{"formula": "trigonal Be1 I1 Mn1", "sg": "P-3m1", "xc": "r2SCAN+rVV10", "volume [Å3/atom]": 20.2}
{"formula": "cubic Li1 O16 Y1 Zr7", "sg": "F-43m", "xc": "DFT-HSE06", "volume [Å3/atom]": 10.9}
{"formula": "haydeeite (Cu3Mg(OH)6Cl2)", "experiment": "volume 10.88 Å³/atom (293 K, diffraction)", "xc": "r2SCAN+rVV10", "volume [Å3/atom]": 10.6}
{"formula": "orthorhombic Cl5 Fe1 Tl3", "sg": "Cmcm", "experiment": "Cl5 Fe1 Tl3 (I4/mcm): volume 28.89 Å³/atom (diffraction)", "xc": "r2SCAN+U+rVV10", "volume [Å3/atom]": 26.1}